DFT results

Sc3Co2Ge3 (Cmcm); r2SCAN; volume per atom 16.5 A^3/atom [expt.: volume = 16.76 Å³/atom (diffraction)]
RbBCl4 (P-421c); r²SCAN+rVV10; volume per atom 27.3 A^3/atom
Rb4ZnF6 (R-3c); r2SCAN; volume per atom 18.9 A^3/atom
C9H12N2O5 (P21); r²SCAN+rVV10; volume per atom 8.6 A^3/atom
CmNbO4 (P2/c); r2SCAN; volume per atom 13.1 A^3/atom
Sc2NbCrC3 (Cmcm); r2SCAN; volume per atom 12.7 A^3/atom
Ca3RhSn (Fmmm); r2SCAN; volume per atom 26.5 A^3/atom
HgCdPCl2 (C2/m); r²SCAN+rVV10; volume per atom 23.5 A^3/atom
ScPt2Si2 (C2/m); r2SCAN; volume per atom 16.5 A^3/atom
Co2PdTe4 (Fd-3m); r2SCAN; volume per atom 22.3 A^3/atom
Mg2Al3Ge (R-3m); r2SCAN; volume per atom 18.3 A^3/atom
Rb2SrAg2H6 (R-3m); r2SCAN; volume per atom 19.4 A^3/atom
ZrRhAs (Pnma); r2SCAN; volume per atom 16.5 A^3/atom
C14H12BrNO4 (C2); r²SCAN+rVV10; volume per atom 10.2 A^3/atom
CsBr3 (Pnma); r²SCAN+rVV10; volume per atom 37.9 A^3/atom
ScZr2Zn (I4/mmm); r2SCAN; volume per atom 21.0 A^3/atom
KV2TeO8 (C2/m); r2SCAN; volume per atom 16.1 A^3/atom
CaFe2Si4O12 (C2); r²SCAN+U; volume per atom 11.3 A^3/atom
C13H20ClN3O2 (P-1); r²SCAN+rVV10; volume per atom 8.7 A^3/atom
Mg5BiSb2 (Immm); r²SCAN+rVV10; volume per atom 25.1 A^3/atom
Fe2Pd4Pt (Immm); r2SCAN; volume per atom 14.6 A^3/atom
Pr3InO (Pm-3m); r2SCAN; volume per atom 25.3 A^3/atom [expt.: volume = 24.73 Å³/atom (120 K, diffraction)]
Zr2NbSe4 (C2/m); r2SCAN; volume per atom 22.3 A^3/atom
Sc2NbFe9 (R-3m); r2SCAN; volume per atom 13.8 A^3/atom